DFT results

crystal & space group & case & experiment & functional & volume [Å³/atom] \\
\hline
Zr2Zn2GaSn & P-6m2 & - & - & optPBE-vdW & 18.9 \\
CuHfIr & Cmcm, No. 63 & biaxial ε$_{∥}$ = -0.8%, (010) plane & - & PET-OMat-S (machine-learned potential) & 16.2 \\
NaCl-type tin selenide & - & -1.5% uniaxial strain parallel to [111] & unstrained SnSe (Fm-3m): volume = 27.27 Å³/atom (diffraction) & PET-OMat-S (machine-learned potential) & 27.7 \\
Ga$_{2}$SSe$_{2}$ & Cm, No. 8 & - & - & HSE06 & 26.9 \\
palladium (Pd) & Fm$\bar{3}$m, No. 225 & +0.8% uniaxial strain parallel to [111] & unstrained Pd (Fm-3m): volume = 14.75 Å³/atom (diffraction) & EAM (force field) & 14.8 \\
Ge$_{4}$Hf$_{3}$Sb$_{4}$Zr & I4mm, No. 107 & - & - & PET-OMAD-S (machine-learned potential) & 20.3 \\
Co$_{2}$O$_{6}$Sr$_{3}$ & I4/mmm, No. 139 & - & - & r2SCAN+rVV10 & 13.0 \\
potassium metaborate (KBO$_{2}$) & I$\bar{4}$2d, No. 122 & - & KBO2 (R-3c): volume = 14.37 Å³/atom (diffraction) & SCAN+rVV10 & 9.9 \\
defect chalcopyrite cadmium indium telluride & - & under 4 GPa pressure & CdIn2Te4 (I-4) at ambient pressure: volume = 34.10 Å³/atom (diffraction) & vdW-DF3-opt2 & 31.6 \\
AsHf$_{4}$N$_{2}$Sn & P$\bar{6}$m2, No. 187 & - & - & PET-OMat-S (machine-learned potential) & 16.2 \\
Ag$_{3}$F$_{2}$S & C2/m, No. 12 & - & - & optB88-vdW & 16.4 \\
Ga3In2As4Sb & Imm2 & - & - & PBEsol & 26.0 \\
Pt$_{3}$Si$_{3}$Ti$_{2}$Zr & P3m1, No. 156 & biaxial ε$_{∥}$ = +1%, (0001) plane & - & SCAN+rVV10 & 17.4 \\
chromium monocarbide (CrC) & Cmcm, No. 63 & - & - & PBEsol & 7.9 \\
BeMnO$_{4}$Zn$_{2}$ & I$\bar{4}$2m, No. 121 & - & - & HSE06 & 10.7 \\
NiRh$_{4}$ & I4/m, No. 87 & under 10 GPa pressure & - & HSE06 & 12.5 \\
WMo2Al & P42/mmc & - & - & PBEsol & 15.0 \\
AuLi & I4$_{1}$/amd, No. 141 & - & - & PET-MAD-S 1.6 (machine-learned potential) & 15.5 \\
C$_{2}$CrMoTaV & P4mm, No. 99 & - & - & HSE06 & 11.3 \\
AsOsPd & F$\bar{4}$3m, No. 216 & - & - & r2SCAN & 15.9 \\
B3N2P & I-4m2 & +0.75% biaxial strain in the (110) plane & - & GAM & 7.8 \\
AsGa$_{3}$P$_{2}$ & Pmn2$_{1}$, No. 31 & - & - & LDA & 20.8 \\
antiperovskite Sc3InN & Pm-3m & -2.4% uniaxial strain along [110] & unstrained Sc3InN (Pm-3m): volume = 17.60 Å³/atom (diffraction) & HSE06 & 17.3 \\
AcLi$_{2}$NaP$_{2}$ & P$\bar{3}$m1, No. 164 & biaxial ε$_{∥}$ = -4.5%, (0001) plane & - & LDA & 18.0 \\